Calculated properties

When CSi5Sn2 (I-4) is calculated with DFT-LDA, the theoretical energy gap is 0.3 eV. When Cd6MgS6Se2Zn (Fmm2) is calculated with HSE06 hybrid DFT, the theoretical energy gap is 2.1 eV. When HfNb2Sn (P21/m) is calculated with HSE06 hybrid DFT, the theoretical energy gap is 0.0 eV. When CoSb2-type P2Rh is calculated with SCAN+rVV10, the theoretical energy gap is 0.5 eV. As measured, P2Rh (P21/c) has a band gap of 1.0 eV (298 K, one-figure value compiled from Landolt-Börnstein). We ran DFT (PBEsol) on the (110) face of Ag3Al5 (P4/mmm) (t_film = 10.1 Å) and found that its theoretical energy gap is 0.0 eV. We ran MS-PBEl on In4B4P2Sb3As3 (Fmm2) and found that its theoretical energy gap is 0.0 eV. We ran rMS-RPBEl on Bi3In4SbSn4 (P-43m) and found that its theoretical energy gap is 0.0 eV. When CaGe3 (I4/mmm) is calculated with DFT-LDA, the theoretical energy gap is 0.0 eV. Measurements on it find a band gap of 0 eV (a metal, no gap). We ran HSE12s on the (001) surface of TiNb2Ru6Al3 (Immm) (6.5 Å film) and found that its theoretical energy gap is 0.0 eV. When BaRhZn2 (R3m) is calculated with PBEsol+DMFT, the theoretical energy gap is 0.0 eV. When the (110) face of Ir5Pt (P4/mmm) (t_film = 7.7 Å) is calculated with HSE06 hybrid DFT, the theoretical energy gap is 0.0 eV. We ran PBEsol+DMFT on the (010) face of MgPd4Pt (Cmmm) (t_film = 5.8 Å) and found that its theoretical energy gap is 0.0 eV. When the (010) face of Sc7Y3 (C2/m) (t_film = 4.7 Å) is calculated with DFT (PBEsol), the theoretical energy gap is 0.0 eV. When the (100) surface of Cd2HgS2Te (I-4m2) (6.5 Å film) is calculated with HSE06 hybrid DFT, the theoretical energy gap is 1.6 eV. We ran HSE06 hybrid DFT on the (100) surface of WPd3 (Pmmn) (9.0 Å film) and found that its theoretical energy gap is 0.0 eV. When the (001) face of Ni3Rh2 (Immm) (t_film = 19.2 Å) is calculated with HSE06 hybrid DFT, the theoretical energy gap is 0.0 eV. When BRh6Zn5 (Immm) is calculated with HSE06 hybrid DFT, the theoretical energy gap is 0.0 eV. When the (001) face of AuLi2Sn2 (I41/amd) (t_film = 14.7 Å) is calculated with PBEsol+D3, the theoretical energy gap is 0.0 eV. When a sheet of Ni2Al2Se5 (P-3m1) (1 layer) is calculated with HSE06 hybrid DFT (remark: not the ground state; doubtful), the theoretical energy gap is 0.0 eV. When the (010) face of AsCoS (Pmn21) (t_film = 9.1 Å) is calculated with r2SCAN+SOC, the theoretical energy gap is 0.0 eV. Measurements on bulk AsCoS (cobaltite, Pca21) find a band gap of 0.5 eV. We ran HSE12s on the (11-20) surface of Hf2CBi (P63/mmc) (8.5 Å film) and found that its theoretical energy gap is 0.0 eV. We ran r2SCAN meta-GGA on the (100) face of BaCaSi (Pnma) (t_film = 4.2 Å) and found that its theoretical energy gap is 0.6 eV. When the (100) surface of Ti5Cu (Cmmm) (4.0 Å film) is calculated with HSE12, the theoretical energy gap is 0.0 eV. We ran r2SCAN meta-GGA on the (11-20) face of CoFeMn2 (R3m) (t_film = 6.1 Å) and found that its theoretical energy gap is 0.0 eV. We ran HSE12s on a (110)-oriented slab of BiTaTi2 (~12 Å thick, outermost Bi replaced by As) and found that its theoretical energy gap is 0.0 eV. We ran HSE06 hybrid DFT on the (10-10) face of AuInSc (P63/mmc) (t_film = 12.4 Å) and found that its theoretical energy gap is 0.0 eV. We ran DFT-LDA on Hf2Pt3 (Fmmm) and found that its theoretical energy gap is 0.0 eV. We ran HISS on the (010) surface of Mg2AgInSe4 (Cm) (8.5 Å film) and found that its theoretical energy gap is 2.6 eV. We ran r2SCAN+rVV10 on the (001) face of B12Lu (Fm-3m) (t_film = 3.7 Å) and found that its theoretical energy gap is 0.0 eV. Measurements on bulk B12Lu (Fm-3m) find a band gap of 0 eV (a metal, no gap). When a (110) film of Au2Al (about 8 Å thick, with Mg for the outermost Al) is calculated with HSEsol, the theoretical energy gap is 0.0 eV. We ran mBEEF on a (110)-oriented slab of RhRuTiZn (~8 Å thick, outermost Rh replaced by Ir) and found that its theoretical energy gap is 0.0 eV. We ran DFT (PBEsol) on the (001) face of Ni8SbSn2 (Immm) (t_film = 16.4 Å) and found that its theoretical energy gap is 0.0 eV.